Compound  Symmetry  System  Method  Result  measured
Li2CdZnAs2  R3m  -  M06-SX  calculated smallest direct gap 1.068 eV  -
Li2MgHgF6  R3  +3% uniaxial strain along [0001]  r2SCAN meta-GGA  calculated smallest direct gap 3.692 eV  -
Cu2HgSnS4  I-42m  -1% [110] uniaxial strain  HSE06 hybrid DFT  calculated smallest direct gap 0.761 eV  unstrained Cu2HgSnS4 (I-42m): band gap 0.83 eV (powder, UV/Vis/NIR diffuse reflectance)
potassium peroxide  C2/m  -  HSE06 hybrid DFT  calculated smallest direct gap 3.781 eV  -
ordered In0.75Ga0.25Se  Cmcm  using the In3GaTe4 cell parameters  HSE06 hybrid DFT  calculated smallest direct gap 1.497 eV  -
ZrSi2C3  Imm2  -3% uniaxial strain along [010]  sX-LDA  calculated smallest direct gap 0.915 eV  -
ThOsH6  R-3m  -  HSE12  calculated smallest direct gap 4.109 eV  -
KRb2VO4  I-42m  at 2.5 GPa  MGGAC  calculated smallest direct gap 4.611 eV  -
RbLiCd3O4  Cm  +1% uniaxial strain along [010], other dimensions held  HSE06 hybrid DFT  calculated smallest direct gap 2.065 eV; energy relative to the unstrained cell 0.553 meV/atom; uniaxial stress, positive in tension 1.129 GPa  -
lithium magnesium borate  P-1  -  DFT (PBEsol)  calculated smallest direct gap 4.963 eV  -
BeCd2Te3  P3m1  -  evGW0@r2SCAN  calculated smallest direct gap 2.166 eV  -
PNO  I212121  -0.8% uniaxial strain along [100]  RS-DDH  calculated smallest direct gap 8.644 eV  -
silica  I4/m  -  DSH  calculated smallest direct gap 10.94 eV  SiO2 (P42/mnm): optical gap 8.75 eV (single crystal, 290 K, optical absorption threshold)
Sc2SSe2  Immm  -  HSE06 hybrid DFT  calculated smallest direct gap 1.916 eV  -
Na7SbO6  R3  -  DD-RSH-CAM  calculated smallest direct gap 5.907 eV  -
ecandrewsite (zinc metatitanate)  -  -  HSE06 hybrid DFT  calculated smallest direct gap 4.772 eV  band gap 3.1 eV
Zn2OS  I-42d  -3.6% (100) biaxial strain  HSE06 hybrid DFT  calculated smallest direct gap 2.578 eV  -
copper selenophosphate  I-42m  -  PBE0  calculated smallest direct gap 1.958 eV  Cu3PSe4 (Pmn21): band gap 1.35 eV (optical band gap)
strontium zinc oxide  R-3m  -1% (10-10) biaxial strain  DD-RSH-CAM+SOC  calculated smallest direct gap 6.176 eV  SrZnO2 (Pnma): band gap 3.95 eV (nanostructure, optical absorption edge)
LiIrSe2  R-3m  -3% (11-20) biaxial strain  HSE06 hybrid DFT  calculated smallest direct gap 1.718 eV  -
Hf2ZrTiSe8  C2/m  -  HISS  calculated smallest direct gap 1.083 eV  -
NaBa4AuC2O10  I-42m  pressurized to 12 GPa  DD-RSH-CAM  calculated smallest direct gap 6.477 eV  -
AgPb2Br5  C2/c  at 1.5 GPa  HSE06 hybrid DFT  calculated smallest direct gap 3.017 eV  -
CuInAl3GaO8  R3m  -1% (0001) biaxial strain  HSE06 hybrid DFT  calculated smallest direct gap 1.564 eV; energy relative to the unstrained cell 2.203 meV/atom; mean in-plane stress, positive in tension -3.534 GPa  -
Cs5AuCl4  I4/mmm  -  HISS  calculated smallest direct gap 3.154 eV  -
AsOF  Pna21  +3% axial strain along [001] at fixed cross-section  r2SCAN-L  calculated smallest direct gap 4.406 eV  -
ordered CaAs0.25P2.75  P1  -1% (100) biaxial strain  HSE06 hybrid DFT  calculated smallest direct gap 1.993 eV  -
CaHg2Cd2S5  Imm2  -  r2SCAN meta-GGA  calculated smallest direct gap 1.015 eV  -
CsPbCO3F  P-6m2  -  DFT-LDA  calculated smallest direct gap 3.671 eV  -
Cs3K2AgSb2  R-3m  -  HSE06 hybrid DFT  calculated smallest direct gap 1.943 eV  -
CdMgO2  P63/mmc  -  r2SCANh  calculated smallest direct gap 0.537 eV  -
ordered Sc0.75In0.25N  Pm-3m  -2% [111] uniaxial strain  mBJ  calculated smallest direct gap 1.571 eV  -